DFT results

At the DD-RSH-CAM with spin-orbit coupling level, orthorhombic Be2ZnO3 (Cmc21, no. 36) shows a calculated E_gap of 7.61 eV. At the HSE06 hybrid DFT level, tetragonal YLa2O3TeI (P4/nmm, no. 129) shows a calculated E_gap of 2.88 eV. At the HSE06 hybrid DFT level, orthorhombic ZnInO5P (Pnnm, no. 58) shows a calculated E_gap of 3.99 eV. At the HSE06 hybrid DFT level, V2O5 (P4/nmm) shows a calculated E_gap of 2.33 eV. Experiment gives V2O5 (Pmmn) a band gap of 2.24 eV (single crystal). According to r2SCAN+rVV10, tetragonal AlLiSi2P4 (I-4, no. 82) has a calculated E_gap of 1.50 eV. At the HSE06 hybrid DFT level, monoclinic In15AuO24 (C2, no. 5) shows a calculated E_gap of 2.21 eV. According to HSE06 hybrid DFT, orthorhombic Ni2TaSe2 (Pnma, no. 62) has a calculated E_gap of 0.00 eV. According to HSE06 hybrid DFT, trigonal IrNa2N (P3112, no. 151) has a calculated E_gap of 0.06 eV. According to r2SCANh, trigonal Ga7In7CuAg13O28 (P3, no. 143) has a calculated E_gap of 1.48 eV. At the HSE06 hybrid DFT level, trigonal Si4O7Te (P-3, no. 147) shows a calculated E_gap of 4.72 eV. According to HSE06 hybrid DFT, orthorhombic GaNbGe (Fdd2, no. 43) has a calculated E_gap of 0.00 eV. According to HSE06 hybrid DFT, orthorhombic Ta2Sn2ZrGaLiO13 (C2221, no. 20) has a calculated E_gap of 4.16 eV. At the r2SCAN+rVV10 level, ThSnAsN (P-3m1) (no spin) shows a calculated E_gap of 0.00 eV. At the DD-r2SCANH with spin-orbit coupling level, orthorhombic Al3Zn2Sb3Te2 (Imm2, no. 44) shows a calculated E_gap of 2.02 eV. At the HSE06 hybrid DFT level, CaLaInSnO6 (Pc) shows a calculated E_gap of 4.29 eV. At the HSE06 hybrid DFT level, trigonal aluminum telluride (P31, no. 144) shows a calculated E_gap of 2.13 eV. In the lab, Al2Te3 (hexagonal, P63mc) shows a band gap of 2.3 eV. At the HSE06 hybrid DFT level, monoclinic Os3As2S4 (P21, no. 4) shows a calculated E_gap of 1.03 eV. At the HSE06 hybrid DFT level, RbGaH3 (P21/c) shows a calculated E_gap of 4.50 eV. At the HSE06 hybrid DFT level, triclinic Zn2HgLiBS5 (P1, no. 1) shows a calculated E_gap of 3.25 eV. According to HSE06+D3, tetragonal InCuSi2P4 (I-42m, no. 121) has a calculated E_gap of 1.00 eV. According to r2SCAN meta-GGA, Heusler Ir2MnAl (Fm-3m) has a calculated E_gap of 0.00 eV. At the HSE06 hybrid DFT level, orthorhombic GaBi3O6 (Cmc21, no. 36) shows a calculated E_gap of 3.61 eV. At the DD-RSH-CAM with r2SCAN's spin-orbit coupling level, hexagonal Bi7K3O9Se3 (P63, no. 173) shows a calculated E_gap of 2.91 eV. According to HSE06 hybrid DFT, monoclinic Al2SrLiN3 (C2/m, no. 12) has a calculated E_gap of 4.20 eV. At the r2SCAN meta-GGA level, orthorhombic W2V2O11 (Pnma, no. 62) shows a calculated E_gap of 2.22 eV. According to HSE06 hybrid DFT, Ra3Ge2Si2Se (Pnma) has a calculated E_gap of 1.83 eV. At the r2SCAN meta-GGA level, CoGa3(BO3)4 (R32) shows a calculated E_gap of 1.78 eV. At the HSE06 hybrid DFT level, monoclinic CaSrKNF2 (P21/m, no. 11) shows a calculated E_gap of 2.51 eV. According to G0W0 with spin-orbit coupling, rutile germania (P42/mnm, no. 136) has a calculated E_gap of 4.30 eV. In the lab, GeO2 (P42/mnm) shows a band gap of 4.68 eV (rutile, 10 K, optical absorption). According to HSE06 hybrid DFT, Ge5O8(OH)4 (P-1) has a calculated E_gap of 4.12 eV. According to HSE06 hybrid DFT, LiSr2TcO6 (I4/m) has a calculated E_gap of 2.27 eV. At the r2SCAN meta-GGA level, Li3GaGeSe5 (Pna21) shows a calculated E_gap of 2.27 eV.